DFT results

formula, symmetry, case, method, remark, result, measured
Ba3Y4O9, #146, -, LDA, -, theoretical band gap E_g 3.51 eV, "band gap 5.59 eV (powder, diffuse reflectance)"
Ti3VCN3, #99, -, optB88-vdW, -, V/N 9.5 Å³/atom, -
Nb2AgC, P63/mmc, -, r2SCAN, -, average DOS within approximately ±0.2 eV of the Fermi level 0.516 states/eV per atom, -
HfSiC2, #186, -, LDA, -, theoretical band gap E_g 1.07 eV, -
AgPb2Br5, C2/c, at 0.5 GPa, PBEsol0+SOC, -, theoretical smallest valence-to-conduction band gap at the same k-point 3.078 eV, -
FeRuPt4, #65, -, HSEsol, doubtful, excess enthalpy over a mechanical mixture of I4/mmm RuPt2 and I4/mmm FePt2 -32.63 meV atom⁻¹, -
CaGaAlSe2S2, #4, -, DD-r2SCANH, -, theoretical band gap E_g 2.96 eV, -
YTi2Rh3, #123, -, r2SCAN, -, calculated density 8.290 g/cm^3; average distance from each atom to its closest neighbor 2.688 Å; length of lattice vector a 3.087 Å; lattice parameter c 10.37 Å; mean Ti-site bond distance (CN = 8) 2.649 Å, -
L12 Pt3In, -, -, r2SCAN, -, ρ(300 K) 21.5 uOhm cm, -
BaCu2S2, #141, "(001) biaxial strain, ε = -3%", PBEsol, -, softest optical mode frequency at q = 0 (negative if unstable) -30.64 cm⁻¹, -
CaNiZnSi2, #119, -, PET-OMat-S (machine-learned potential), -, bulk modulus 91 GPa, -
LiNbO3-type ZnGeO3, -, uniaxially strained by +2% along [11-20], PET-OMAD-S (machine-learned potential), -, "strain energy 3.519 meV atom⁻¹; uniaxial stress (+ tensile, − compressive) 5.844 GPa", -